First-principles data

AsSb<sub>3</sub>Sn<sub>2</sub>Zn<sub>2</sub> [C2] | DFT-HSE06 | theoretical minimum direct band gap: 0.46 eV
AlO<sub>4</sub>W [C2/m] | DFT-HSE06 | theoretical minimum direct band gap: 2.39 eV | theoretical band gap in the presence of spin-orbit coupling: 2.32 eV | ρ<sub>calc</sub>: 7.73 g cm⁻³ | energy relative to competing phases: -12 meV/atom [expt.: density = 7.69 g/cm³ (single crystal)]
In3B7N10 [P-6] | DFT-HSE06 | theoretical minimum direct band gap: 0.67 eV | theoretical band gap in the presence of spin-orbit coupling: 0.67 eV
GeO<sub>5</sub>Sr<sub>3</sub> [Pa-3] | DFT-PBEsol | theoretical minimum direct band gap: 3.54 eV
Gd2Zr2O7 [Amm2] | DFT-HSE06 | theoretical minimum direct band gap: 5.23 eV
rhombohedral C60 polymer (C) | HSE06+D3 | theoretical minimum direct band gap: 1.50 eV | ρ<sub>calc</sub>: 2.03 g cm⁻³ | energy relative to competing phases: 434 meV/atom [expt.: C (diamond, Fd-3m): smallest direct gap = 7.4 eV (300 K); C (phase not stated): density = 3.5 g/cm³ (293 K, higher of two allotrope values)]
ordered Hf<sub>0.5</sub>Zr<sub>0.5</sub>O<sub>2</sub> [P-1] | DFT-HSE06 | theoretical minimum direct band gap: 5.43 eV
CrNaO<sub>4</sub>Sn [Pmc2<sub>1</sub>] | DFT-HSE06 | theoretical minimum direct band gap: 3.78 eV
Cs<sub>3</sub>B<sub>11</sub>CH<sub>2</sub> [I4mm] | DFT-HSE06 | theoretical minimum direct band gap: 0.52 eV
LaSiO3F [P-62c] | DFT-r2SCAN | theoretical minimum direct band gap: 5.50 eV | theoretical band gap in the presence of spin-orbit coupling: 5.42 eV
beta-AuSe [C2/m] | DFT-HSE06 | theoretical minimum direct band gap: 1.35 eV
AsBa<sub>2</sub>F [R-3m] | HSE06+D3 | theoretical minimum direct band gap: 1.73 eV | theoretical band gap in the presence of spin-orbit coupling: 1.55 eV | ρ<sub>calc</sub>: 5.40 g cm⁻³ | energy relative to competing phases: 140 meV/atom
O<sub>9</sub>YZr<sub>4</sub> [P1] | DFT-HSE06 | theoretical minimum direct band gap: 1.02 eV
PmSmF6 [P321] | DFT-HSE06 (remark: 4f levels left out) | theoretical minimum direct band gap: 10.09 eV
CrGaS<sub>3</sub> [P3c1] | DFT-HSE06 | theoretical minimum direct band gap: 2.45 eV
ordered W<sub>0.6</sub>Mo<sub>0.4</sub>O<sub>3</sub> [Cc] | DFT-HSE06 | theoretical minimum direct band gap: 3.58 eV | theoretical band gap in the presence of spin-orbit coupling: 3.51 eV
BiNaO<sub>4</sub>Ti [Pca2<sub>1</sub>] | DFT-HSE06 | theoretical minimum direct band gap: 3.93 eV
BeMgSe<sub>5</sub>Zn<sub>3</sub> [P3m1] | DFT-HSE06 | theoretical minimum direct band gap: 2.61 eV
Au<sub>3</sub>Hf<sub>4</sub>K<sub>5</sub>O<sub>12</sub> [C2/m] | DFT-HSE06 | theoretical minimum direct band gap: 3.33 eV | theoretical band gap in the presence of spin-orbit coupling: 3.19 eV
Y3Bi13O24 [R3] | DFT-HSE06 | theoretical minimum direct band gap: 3.56 eV
Sr4W3O13 [P-1] | DFT-HSE06 | theoretical minimum direct band gap: 4.19 eV | theoretical band gap in the presence of spin-orbit coupling: 4.15 eV | ρ<sub>calc</sub>: 5.86 g cm⁻³ | energy relative to competing phases: 40 meV/atom
CrF<sub>6</sub>Y [R-3] | DFT-HSE06 | theoretical minimum direct band gap: 6.04 eV
Zn4PoTe2Se [I-4] | HSE06+D3 | theoretical minimum direct band gap: 1.83 eV | theoretical band gap in the presence of spin-orbit coupling: 1.35 eV | ρ<sub>calc</sub>: 6.23 g cm⁻³ | energy relative to competing phases: 17 meV/atom
Ca<sub>3</sub>OSi [P6<sub>3</sub>/mmc] | DFT-HSE06 | theoretical minimum direct band gap: 0.95 eV | ρ<sub>calc</sub>: 2.60 g cm⁻³ | energy relative to competing phases: 23 meV/atom [expt.: Ca3OSi (Pnma): band gap = 0.87 eV (powder, diffuse reflectance)]